Calculations on the anatase titania(110) surface in #141 (film thickness 4.0 Å) with r2SCAN+rVV10 yield a calculated E_gap of 2.3 eV. In the lab, bulk TiO2 (anatase, I41/amd) shows a band gap of 3.2 eV (bulk).
With HSE06@PBE, we obtain for Bi3SbTe6 in Cm a calculated E_gap of 0.4 eV.
Calculations on the (10-10) surface of TiAl in P-3m1 (7.7 Å film) with DFT-LDA yield a calculated E_gap of 0.0 eV. Measurements on bulk TiAl (P4/mmm) find a band gap of 0 eV (metallic, no gap).
Calculations on the (100) surface of Al6P3As2Sb in C2 (18.0 Å film) with DFT (PBE) yield a calculated E_gap of 0.8 eV.
With DFT (r2SCAN), we obtain for the (100) face of tetragonal lanthanum copper oxyselenide (LaCuOSe) in #129 (film thickness 8.0 Å) a calculated E_gap of 1.8 eV. As measured, bulk LaCuOSe (ZrCuSiAs type, P4/nmm) has a band gap of 2.8 eV.
With DFT (PBEsol), we obtain for the (101̄0) face of aluminum nitride (AlN) (film thickness 16.2 Å) a calculated E_gap of 2.8 eV. Measurements on bulk AlN (P63mc) find a band gap of 6.1 eV (direct).
With hybrid DFT (HSE06), we obtain for a 2D slab of stannous oxide (SnO) a calculated E_gap of 3.3 eV.
Calculations on a 2D slab of HfSeTe with DFT (PBEsol) yield a calculated E_gap of 0.0 eV.
Calculations on Ba2ZrTiO6 in Fm-3m with GW (G0W0@PBE) yield a calculated E_gap of 3.7 eV. In experiments on Ba2ZrTiO6 (alloy, Pm-3m), the band gap is 3.3 eV (diffuse reflectance).
With GW (G0W0@PBE), we obtain for monoclinic yttrium tantalate (YTaO₄) in #4 a calculated E_gap of 4.6 eV. As measured, YTaO4 (phase not stated) has an optical gap of 5.0 eV (luminescence excitation spectrum).
With hybrid DFT (HSE06), we obtain for monoclinic H₄NaO₅P in #11 a calculated E_gap of 7.3 eV.
Calculations on the 2H-zinc sulphide(101̄0) surface (film thickness 13.0 Å) with hybrid DFT (HSE06) yield a calculated E_gap of 3.6 eV. In experiments on bulk ZnS (2H, P63mc), the band gap is 3.91 eV (2 K, gap at Gamma).
With DFT (PBE), we obtain for the orthorhombic Al₃HfNi₃Zr₂(010) surface in #38 (film thickness 5.9 Å) a calculated E_gap of 0.0 eV.
With DFT (PBE), we obtain for HfZrO4 in P21/m a calculated E_gap of 4.3 eV.
Calculations on a slab model of the (100) surface of ordered Mg₀.₈Zn₀.₂O (thickness ≈ 9 Å, indexed as {211} in the underlying cubic cell, Sn substituted for the outermost Mg) with HSE06@PBE yield a calculated E_gap of 2.3 eV.
Calculations on the orthorhombic Ge₂NiZr(100) surface in #31 (film thickness 7.8 Å) with RPBE yield a calculated E_gap of 0.0 eV.
Calculations on the (110) face of cubic cobalt (Co) in #225 (film thickness 5.0 Å) with DFT-LDA yield a calculated E_gap of 0.0 eV. Experiment gives bulk Co (A1, Fm-3m) a band gap of 0 eV (metallic, no gap).
With rSCAN, we obtain for tetragonal HfO₆RuSr₂ in #87 a calculated E_gap of 0.0 eV.
With DFT-LDA, we obtain for a 2D slab of rhombohedral STeW in #160 (2-layer-thick film) (remark: doubtful: the gap is so narrow that the bands may be crossed or inverted) a calculated E_gap of 0.1 eV.
With GLLB-SC, we obtain for the monoclinic ordered Sn₀.₅Ge₀.₅Te(010) surface in #8 (film thickness 4.3 Å) a calculated E_gap of 1.0 eV.
Calculations on the monoclinic As₂Ga₃Sb(100) surface in #5 (film thickness 12.4 Å) with PW91 yield a calculated E_gap of 0.8 eV.
With PBE0, we obtain for monoclinic ordered Mg₀.₂₅Cd₀.₂₅Zn₀.₅Se₀.₅S₀.₅ in #8 a calculated E_gap of 3.5 eV.
Calculations on monoclinic AsPSiZn in #9 with HSE06@PBE yield a calculated E_gap of 1.8 eV.
With HSE06@PBE, we obtain for monoclinic LaNaP₄Zn₄ in #10 a calculated E_gap of 1.0 eV.